## tetragonal VNbLu₂O₈ [I-4, No. 82], Eu-for-Lu substitution (Eu_Lu) (site 2 of 2), 1 in 4
PBEsol results
remark: doubtful
unit cell dimension c: 10.88 angstrom
average distance from the impurity site to the 8 nearest atoms: 2.387 angstrom
relative change in volume per atom: 1.837 %

## orthorhombic selenium [Pbam, No. 55], substitutional Cl dopant (ClSe), 1 in 32
PBE results
unit cell dimension c: 2.751 angstrom
mean dopant–nearest-neighbour distance: 2.603 angstrom
relative change in volume per atom: 1.109 %

## orthorhombic Ni₇PtCo₂Fe₂ [Pmm2, No. 25], Cu-for-Ni substitution (CuNi) (site 4 of 7), 14.3% Cu
PBEsol results
remark: doubtful
unit cell dimension c: 10.57 angstrom

## SrPb2F6 [P-3m1]
PBEsol results
remark: doubtful
unit cell dimension c: 10.13 angstrom

## rhombohedral AlBi₂ScO₆ [R3, No. 146], Cd-for-Bi substitution (CdBi) (site 1 of 2), 25% Cd
PBEsol results
remark: doubtful
unit cell dimension c: 13.72 angstrom

## hexagonal graphite (carbon)
rVV10 results
remark: doubtful
unit cell dimension c: 6.764 angstrom
expt.: a = 2.46, c = 6.71 Å (graphite, pyrolytic graphite)

## Pb2SSe [R-3m], under +1.5% of biaxial strain in the (0001) plane ({111} on the underlying cubic axes)
PBEsol results
remark: doubtful
unit cell dimension c: 20.57 angstrom

## rhombohedral sodium lutetium sulfide [R-3m, No. 166], Cd-for-Na substitution (CdNa), 1 in 7
r2SCAN results
remark: doubtful
unit cell dimension c: 19.92 angstrom

## BaAl2P2 [P63/mmc], Ge substituting for P, 25% Ge
PBE results
remark: doubtful
unit cell dimension c: 17.93 angstrom

## TeSe5 [C2]
PBE results
remark: doubtful
unit cell dimension c: 7.836 angstrom

## BaCdAsF [P4/nmm]
r2SCAN results
remark: doubtful
unit cell dimension c: 9.576 angstrom
expt.: c = 9.547 Å (powder)

## tetragonal RhLi₄H₄ [I4/m, No. 87]
PBEsol results
remark: doubtful
unit cell dimension c: 4.034 angstrom
expt.: c = 4.09 Å (single crystal, single-crystal X-ray precession photographs)

## monoclinic GeSi₅N₈ [Pm, No. 6], O-for-N substitution (ON) (site 3 of 8), 1 in 16
PBEsol results
remark: doubtful
unit cell dimension c: 7.767 angstrom

## tetragonal CuSnO₂ [P4mm, No. 99]
PBE+D3(BJ) results
remark: doubtful
unit cell dimension c: 4.014 angstrom

## GeS [R3m], Sb substituting for S, under -3% of biaxial strain in the (0001) plane, 12.5% Sb
PBE results
remark: doubtful
unit cell dimension c: 11.23 angstrom

## CuAu-ordered AlGaN₂, Si-for-N substitution (SiN), 25% Si
PBE results
unit cell dimension c: 4.814 angstrom
average distance from the impurity site to the 4 nearest atoms: 2.335 angstrom
relative change in volume per atom: 22.52 %

## LuF3 [P-3m1]
PBE results
remark: doubtful
unit cell dimension c: 4.252 angstrom

## rhombohedral GaIn₃P₂As₂ [R3m, No. 160], Se-for-As substitution (SeAs) (next to 3 Ga and 1 In), 1 in 8
r2SCAN results
remark: doubtful
unit cell dimension c: 40.95 angstrom

## chalcopyrite zinc tin arsenide [I-42d, No. 122], S-for-As substitution (SAs), 25% S
r2SCAN results
unit cell dimension c: 12.03 angstrom
average distance from the impurity site to the 4 nearest atoms: 2.526 angstrom
relative change in volume per atom: -1.473 %

## MoO3-II [P21/m], F substituting for O (site 2 of 3), 16.7% F
r²SCAN+rVV10 results
remark: doubtful
unit cell dimension c: 7.135 angstrom

## trigonal NaK₂Cl₃ [P-3m1, No. 164], Ba-for-K substitution (BaK), 1 in 8
PBEsol results
remark: doubtful
unit cell dimension c: 10.62 angstrom

## tetragonal argentous oxide [P4₂/nnm, No. 134], N-for-O substitution (NO), under -0.8% of biaxial strain in the (001) plane, 12.5% N
PBEsol results
remark: doubtful
unit cell dimension c: 4.734 angstrom

## YCl3 [C2/m]
PBE+D3(BJ) results
remark: doubtful
unit cell dimension c: 6.352 angstrom
expt.: a = 6.92, b = 11.94, c = 6.44 Å (diffraction, on the paper's own axes)

## Ge3Si3N8 [P31c], Sb substituting for Ge, 1 in 6
r2SCAN results
unit cell dimension c: 5.864 angstrom
average distance from the impurity site to the 4 nearest atoms: 2.035 angstrom
relative change in volume per atom: 2.984 %

## trigonal Sn₄SSe₅Te₂ [P3m1, No. 156], Bi-for-Te substitution (BiTe) (site 1 of 2), 25% Bi
PBE+D3(BJ) results
remark: doubtful
unit cell dimension c: 24.54 angstrom

## rhombohedral Hg₂Cd₃S₄Se [R3m, No. 160], In-for-Hg substitution (InHg) (next to 4 S), 25% In
PBE results
remark: doubtful
unit cell dimension c: 51.95 angstrom

## Si3C [P-4m2], P substituting for Si (next to 2 C), 16.7% P
PBE results
unit cell dimension c: 4.864 angstrom
average distance from the impurity site to the 2 nearest atoms: 1.985 angstrom
relative change in volume per atom: -0.605 %

## rhombohedral lithium hexafluoroaurate [R-3, No. 148], Ni-for-Au substitution (NiAu), 1 in 4
r2SCAN results
unit cell dimension c: 13.45 angstrom
average distance from the impurity site to the 6 nearest atoms: 1.760 angstrom
relative change in volume per atom: -2.548 %

## trigonal beryllium bromide [P3₁21, No. 152], Al-for-Be substitution (AlBe), 1 in 9
PBE results
unit cell dimension c: 7.176 angstrom
average distance from the impurity site to the 4 nearest atoms: 2.576 angstrom
relative change in volume per atom: 3.430 %

## NaZn4As3 [R-3m], Li substituting for Zn (4-fold site), 25% Li
PBEsol results
remark: doubtful
unit cell dimension c: 32.53 angstrom

## orthorhombic Cu₂SrO₃ [Cmmm, No. 65]
PBE results
remark: doubtful
unit cell dimension c: 3.580 angstrom
expt.: a = 3.931, b = 11.563, c = 3.493 Å (powder, diffraction, on the paper's own axes)

## CaPbTi2O6 [Pmm2]
PBEsol results
remark: doubtful
unit cell dimension c: 4.390 angstrom